First-principles data

## tetragonal ordered Cd<sub>0.25</sub>Hg<sub>0.75</sub>Br<sub>2</sub> (P-42m), (001)-plane biaxial strain: +2%
PBE+D3 results
theoretical E<sub>g</sub> (direct): 1.502 eV

## ringwoodite (Mg<sub>2</sub>SiO<sub>4</sub>), +1% [001] uniaxial strain
HSE06@PBE results
theoretical E<sub>g</sub> (direct): 6.877 eV
lab value: unstrained Mg2SiO4 (Pnma): optical gap = 8.4 eV (optical absorption and reflectivity)

## rhombohedral Li<sub>7</sub>TaO<sub>6</sub> (R3), (0001)-plane biaxial strain: +1%
HSE06@PBE results
theoretical E<sub>g</sub> (direct): 6.514 eV

## rhombohedral Cu<sub>3</sub>TeS<sub>3</sub>Cl (R3m), (0001)-plane biaxial strain: +1%
B3PW91 results
theoretical E<sub>g</sub> (direct): 1.914 eV

## trigonal ordered CdS<sub>0.5</sub>Te<sub>0.375</sub>Se<sub>0.125</sub> (P3m1)
GGA-PBE results
theoretical E<sub>g</sub> (direct): 0.169 eV

## orthorhombic TaNbO<sub>5</sub> (Pmm2), shear strain of +5.4% between the [010] and [100] directions
PBE0@PBE results
theoretical E<sub>g</sub> (direct): 5.273 eV

## 1T-HfSe<sub>2</sub> (P-3m1)
LDA (VWN) results
remark: doubtful: the gap is so narrow that the bands may be crossed or inverted
theoretical E<sub>g</sub> (direct): 1.253 eV
lab value: smallest direct gap = 2.02 eV (1T, reflectivity)

## PbHgTe2 (P3m1)
GW (G0W0@PBE) results
theoretical E<sub>g</sub> (direct): 0.758 eV

## trigonal GaAl<sub>5</sub>N<sub>6</sub> (P3m1), lattice parameters set to InAl<sub>5</sub>N<sub>6</sub> values
HSE results
theoretical E<sub>g</sub> (direct): 4.322 eV

## K4ZnAs2 (C2221)
HSE06@PBE results
theoretical E<sub>g</sub> (direct): 1.481 eV

## cubic SrTiO3 (Pm-3m), at 8 GPa
HSE03 results
theoretical E<sub>g</sub> (direct): 3.386 eV
lab value: SrTiO3 (cubic perovskite, Pm-3m) at ambient pressure: smallest direct gap = 3.75 eV (Γ-Γ)

## 1T-PtS<sub>2</sub>, lattice parameters set to PtSe<sub>2</sub> values
LDA results
remark: doubtful: the gap is so narrow that the bands may be crossed or inverted
theoretical E<sub>g</sub> (direct): 0.448 eV

## Li2CuCl3 (P-3m1), at 3 GPa
GGA-PBEsol results
theoretical E<sub>g</sub> (direct): 2.825 eV

## ZrSF2 (P4/mmm)
HSE results
theoretical E<sub>g</sub> (direct): 2.138 eV

## trigonal ordered Sc<sub>0.5</sub>In<sub>0.5</sub>N (P3m1), (0001) biaxial strain, ε<sub>∥</sub> = +1.5%, ε<sub>⊥</sub> = 0
GW (G0W0@PBE) results
theoretical E<sub>g</sub> (direct): 1.993 eV

## FeSi-type RuSi (P2<sub>1</sub>3)
GW (G0W0@PBEsol) results
remark: doubtful: the step to a band edge, which was taken from another method's bands, may not hold here
theoretical E<sub>g</sub> (direct): 0.396 eV
lab value: band gap = 0.31 eV (activated resistivity)

## tetragonal ordered Sr<sub>0.5</sub>Ba<sub>0.5</sub>Hf<sub>0.5</sub>Zr<sub>0.5</sub>O<sub>3</sub> (P4/mmm)
r²SCAN results
theoretical E<sub>g</sub> (direct): 4.175 eV

## hexagonal ordered In<sub>0.25</sub>Sc<sub>0.75</sub>N (P-6m2)
GW (G0W0@PBE) results
theoretical E<sub>g</sub> (direct): 1.992 eV

## orthorhombic ordered Sc<sub>0.75</sub>Al<sub>0.25</sub>N (Cmmm), +1% [001] uniaxial strain
GGA-PBEsol results
theoretical E<sub>g</sub> (direct): 0.148 eV

## B1 LiCl, (001)-plane biaxial strain: -2%
HSE06@PBE results
theoretical E<sub>g</sub> (direct): 7.881 eV
lab value: unstrained LiCl (Fm-3m): band gap = 9.4 eV

## monoclinic YNbO<sub>4</sub> (P2/c), initial structure: P2/c
HSE06@PBE results
theoretical E<sub>g</sub> (direct): 5.774 eV
lab value: YNbO4 (C2/c): band gap = 4.1 eV

## trigonal In<sub>3</sub>Ga<sub>3</sub>P<sub>5</sub>As (P3m1)
PBE0@PBE results
theoretical E<sub>g</sub> (direct): 1.419 eV

## trigonal Ge<sub>2</sub>Sb<sub>2</sub>Te<sub>5</sub>, external pressure of 1.5 GPa
PBE0 results
theoretical E<sub>g</sub> (direct): 0.911 eV
lab value: Ge2Sb2Te5 (hexagonal, P-3m1) at ambient pressure: optical gap = 0.5 eV

## tetragonal Hf<sub>2</sub>TiSiO<sub>8</sub> (I-4m2), shear strain of +1.2% between the [110] and [001] directions
GGA-PBEsol results
theoretical E<sub>g</sub> (direct): 3.757 eV

## rhombohedral ScAlO<sub>3</sub> (R3c)
r2SCAN+D3(BJ)-ATM results
theoretical E<sub>g</sub> (direct): 5.400 eV

## wurtzite GaP, (10-10)-plane biaxial strain: +2%
GW (G0W0@PBEsol) results
theoretical E<sub>g</sub> (direct): 2.054 eV
lab value: GaP (P63mc): band gap = 2.19 eV (nanostructure, film, 10 K, photoluminescence excitation)

## orthorhombic ordered Mo<sub>0.25</sub>W<sub>0.75</sub>S<sub>2</sub> (Imm2), -1.2% [001] uniaxial strain
PBE+D3(BJ) results
theoretical E<sub>g</sub> (direct): 1.493 eV
lab value: Mo0.25W0.75S2 (alloy, P63/mmc): band gap = 2.27 eV (1 layer, 300 K, scanning tunnelling spectroscopy)

## trigonal ordered Na<sub>0.5</sub>Li<sub>2.5</sub>Bi (P3m1)
GGA-PBEsol results
theoretical E<sub>g</sub> (direct): 0.562 eV

## rhombohedral ScBiFe<sub>2</sub>O<sub>6</sub> (R3), external pressure of 3 GPa
GGA-PBE results
remark: doubtful
theoretical E<sub>g</sub> (direct): 1.049 eV

## 2H delafossite AgAlO<sub>2</sub>, (0001)-plane biaxial strain: +3%
PBE0@PBE results
theoretical E<sub>g</sub> (direct): 5.011 eV

## zinc-blende Si<sub>0.5</sub>Ge<sub>0.5</sub>
WC results
theoretical E<sub>g</sub> (direct): 1.493 eV

## monoclinic GeSi<sub>11</sub> (C2)
SCAN results
theoretical E<sub>g</sub> (direct): 0.920 eV